1. BiLiSe3 (R-3c): MACE-MPA-0 (machine-learned potential) (remark: doubtful: it relaxed to a cell whose proportions differ from the given one's by over 8%) atomic volume 26.0 A^3/atom
2. Si4TaTi2Zr (Pmmm), external pressure of 8 GPa: PET-OMat-S (machine-learned potential) atomic volume 15.1 A^3/atom
3. PdPt4 (R-3m), -0.8% (0001) biaxial strain: PET-MAD-S 1.6 (machine-learned potential) atomic volume 15.2 A^3/atom
4. ordered AlAs0.2Sb0.8 (R3m): PBEsol atomic volume 28.0 A^3/atom
5. Sn2GeSiO8 (P2/m), -3% biaxial strain in the (001) plane: MACE-MPA-0 (machine-learned potential) atomic volume 10.4 A^3/atom
6. MgCdCo2O4 (P3m1): PET-OMat-S (machine-learned potential) (remark: not the ground state) atomic volume 13.4 A^3/atom
7. AlMg (R-3m): PET-OMat-S (machine-learned potential) atomic volume 19.4 A^3/atom
8. C3GeSi4 (Amm2): PET-OMat-S (machine-learned potential) atomic volume 12.8 A^3/atom
9. Mg3Zn5O8 (P3m1), +2% biaxial strain in the (11-20) plane: rigid-ion Morse (force field) atomic volume 12.0 A^3/atom
10. SSeSn (P63mc): rev-vdW-DF2 atomic volume 24.2 A^3/atom
11. Ge7Si9 (Pm), -2.4% biaxial strain in the (010) plane: PET-OMat-S (machine-learned potential) atomic volume 21.0 A^3/atom
12. Ta2W (P-3m1): EAM (force field) atomic volume 17.2 A^3/atom
13. palladium (Pd), external pressure of 10 GPa: GFN1-xTB (tight binding) atomic volume 14.9 A^3/atom [measured: Pd (Fm-3m) at ambient pressure: volume 14.71 Å³/atom (diffraction)]
14. ordered Si0.5Sn0.5 (Pmma): PET-OMAD-S (machine-learned potential) atomic volume 26.6 A^3/atom
15. C15 CaPd2: PBE atomic volume 19.6 A^3/atom
16. Cs2I6InK (Fm-3m), -2.4% (001) biaxial strain: MACE-MPA-0 (machine-learned potential) atomic volume 48.8 A^3/atom